Simulation summary

AlB2N2P (Imm2) by PET-MAD-S 1.6 (machine-learned potential) → atomic volume 12.8 Å3/atom
CoCu₂ (No. 12) by EAM (force field) → atomic volume 11.6 Å3/atom
In₂PAs (No. 115), substitutional Pb on the In site (Pb_In) (next to 4 P), 25% Pb by PBE → calculated gap between the highest occupied and lowest unoccupied levels 0.000 eV
Al₂SeS (No. 160), 2D slab, 3 layers by PBEsol+D3 → energy of cleavage 0.29 J m-2
GaNbO₄(010) (No. 65), 6.7 Å film by HSE06@PBE → calculated minimum vertical band gap 4.842 eV
WTiO₄(100) (No. 119), 7.7 Å film by r2SCAN → calculated band gap Eg 0.00 eV
In₃GaP₄ (No. 160) by PBEsol → calculated band gap Eg 0.48 eV [experiment: In0.75Ga0.25P (P63mc): band gap 1.6 eV (nanostructure, 10 K, photoluminescence assigned to band-to-band emission)]
Cd₂ZnS₂Te (No. 1) by r2SCAN → calculated band gap Eg 1.19 eV
Pb₂HfTiO₆ (No. 6), neutral O vacancy (V_O) (next to 2 Hf), 30-atom cell by HSE06 → calculated largest spacing between adjacent energy levels near the Fermi level 1.804 eV, calculated gap between the highest occupied and lowest unoccupied levels 1.487 eV
HfSiSe (No. 129) by PBE → cell length a 3.553 Å, crystal density 8.138 g/cm³, ⟨dNN⟩ 2.679 Å, shortest interatomic distance 2.513 Å [experiment: a = 3.63, c = 8.32 Å, density 8.65 g/cm³ (tetragonal, X-ray density)]
Si₂CGe (No. 6), neutral Ge vacancy (V_Ge) (site 3 of 3), 24-atom cell, from the pure elements by PET-OMat-S (machine-learned potential) → formation enthalpy 1.26 eV
Be₂PI (No. 160), 2D slab, 3 layers by r2SCAN+D3(BJ)-ATM → energy of cleavage 0.39 J m-2